DFT results

Ni2Ge3 (P-3m1)
functional: PBEsol
energy of formation: -0.13 eV per atom

Sc2Se2Te (I-4m2, No. 119)
functional: PBEsol
energy of formation: -1.30 eV per atom

Cd2Zn3Se5 (R3m, No. 160)
functional: LDA
volume: 24.0 Å³ per atom

Cd2SeTe (P3m1, No. 156), -1.5% (0001) biaxial strain
functional: bond-order (force field)
remark: without LO-TO splitting
top optical phonon: 219 cm⁻¹

MgAl (R-3m), -3% uniaxial strain along [1-100]
functional: r2SCAN
volume: 18.7 Å³ per atom

hexagonal delafossite ScCuO2
functional: r2SCAN
static permittivity: 12.5

IrCo (R-3m), +0.5% biaxial strain in the (0001) plane
functional: PBEsol
density of states within about 0.4 eV of the Fermi level: 1.298 states/eV per atom
largest spin moment on one atom: 1.467 μB
energy relative to the unstrained cell: 1.329 meV/atom
mean in-plane stress, positive in tension: 3.451 GPa

WTiS3Se (P3m1)
functional: PBE+D3(BJ)
energy of formation: -1.00 eV per atom

HfTiS4 (P-4m2, No. 115)
functional: MACE-MPA-0 (machine-learned potential)
volume: 19.2 Å³ per atom

Cs2CuYCl6 (Fm-3m)
functional: PBEsol
calculated smallest direct gap: 2.681 eV

V2W3N5 (P-6m2, No. 187)
functional: PBE
energy of formation: -0.55 eV per atom

CdZn4S3Se2 (R3m, No. 160)
functional: HSE03
calculated smallest direct gap: 2.218 eV

CdZnTe2 (P3m1, No. 156), -0.5% (0001) biaxial strain
functional: PET-MAD-S 1.6 (machine-learned potential)
lowest optical phonon at the zone centre (negative if imaginary): 34.43 cm⁻¹

TaMnB4 (R3m, No. 160), under biaxial strain of +2% in the (0001) plane, other dimensions fixed
functional: PBEsol
net moment: 0.23 μB per atom

BaGdAuSi3 (Fddd, No. 70)
functional: PBE+U
energy of formation: -0.60 eV per atom

RbAuO2 (Cmcm, No. 63), fixed CsAuO2 cell
functional: HSE06@PBE
calculated smallest direct gap: 3.779 eV

Sc2GaAl3N6 (Cm), +2% uniaxial strain along [001], other dimensions held
functional: PBEsol
remark: doubtful
hole mass (harmonic mean over directions): 5.001 m_e

Ru6MoSi6 (P6/mmm, No. 191)
functional: MACE-MPA-0 (machine-learned potential)
energy of formation: -0.19 eV per atom

4H-carborundum (P6_3mc, No. 186), P63mc starting geometry (form 1)
functional: LDA
energy relative to the R3m structure: -0.94 meV/atom

CsKCa2As2 (Pmmm), on the lattice of CsKCa2P2
functional: PBEsol
mean distance to the nearest neighbour: 3.060 Å
mean distance from the As site to its first shell of neighbours: 2.927 Å

VSi5C6 (P-4m2, No. 115), uniaxial strain ε = +1.5% along [001]
functional: AM05
density of states within about 0.4 eV of the Fermi level: 0.211 states/eV per atom

cubic perovskite strontium titanium oxide, +0.8% (110) biaxial strain
functional: MS2
volume: 12.1 Å³ per atom
experiment: unstrained SrTiO3 (Pm-3m): volume 11.85 Å³/atom (diffraction)

K2WAgI6 (Fm-3m), on the lattice of K2WAgBr6
functional: PBEsol
calculated band gap: 0.00 eV

WMoO6 (P2_1/m, No. 11), under 8 GPa pressure
functional: PBE
volume: 13.6 Å³ per atom

strontium zirconium oxide (P4/mbm, No. 127)
functional: MACE-MPA-0 (machine-learned potential)
energy of formation: -3.39 eV per atom
experiment: SrZrO3 (Pnma): formation enthalpy -1767.3 kJ/mol (298 K)

MoReS2Se2 (P-6m2), +1.5% biaxial strain in the (0001) plane
functional: r2SCAN+D3(BJ)
volume: 19.0 Å³ per atom

RuPtNiAl3 (P4mm, No. 99)
functional: MACE-MPA-0 (machine-learned potential)
bulk modulus: 189 GPa

SnSiGe2 (P-4m2)
functional: LAK
energy of formation: 0.10 eV per atom

Pt4VNb3O13 (R3m, No. 160)
functional: PBE+U
energy of formation: -1.76 eV per atom

TaPtS4 (P2/m, No. 10), under 1 GPa pressure
functional: PBE+D3(BJ)
volume: 18.6 Å³ per atom

InAlMgO4 (R3m)
functional: PBEsol
remark: without LO-TO splitting
top optical phonon: 704 cm⁻¹

In2Al3N2As3 (R3m, No. 160)
functional: PBEsol
density of states within about 0.2 eV of the Fermi level: 0.086 states/eV per atom